First-principles data

Task: estimate the r2SCAN result for BaGeF6 (space group R-3m).
Answer: enthalpy of formation -3.37 eV per atom

Task: estimate the PBE result for Cs2MnF6 (space group Fm-3m).
Answer: enthalpy of formation -2.73 eV per atom

Q: What does r2SCAN+rVV10 give for SbOCl (space group P4/nmm)?
A: The enthalpy of formation is -1.31 eV per atom.
In the lab, SbOCl (P21/c) shows a formation enthalpy of -374 kJ/mol.

Task: estimate the PBEsol result for AgHCl3 (space group Pnma).
Answer: enthalpy of formation -0.43 eV per atom

Q: What does r2SCAN give for Na5ScO4 (space group Pmmn)?
A: The enthalpy of formation is -2.03 eV per atom.

Task: estimate the r2SCAN result for SrCuMnF7 (space group C2/c).
Answer: enthalpy of formation -2.94 eV per atom

Q: What does r2SCAN give for LiNiMn2O6 (space group C2/m)?
A: The enthalpy of formation is -1.83 eV per atom.

Task: estimate the r2SCAN result for Co4Ni (space group P4/mmm).
Answer: enthalpy of formation 0.04 eV per atom

Q: What does r2SCAN+rVV10 give for Li3FeSe2I2 (space group Pmc21)?
A: The enthalpy of formation is -1.03 eV per atom.

Task: estimate the r2SCAN result for CeRhPt (space group Imma).
Answer: enthalpy of formation -0.96 eV per atom

Q: What does r2SCAN+U give for Ni7O8 (space group P4/mmm)?
A: The enthalpy of formation is -1.10 eV per atom.

Task: estimate the r2SCAN result for KGdF4 (space group P4/mmm).
Answer: enthalpy of formation -3.95 eV per atom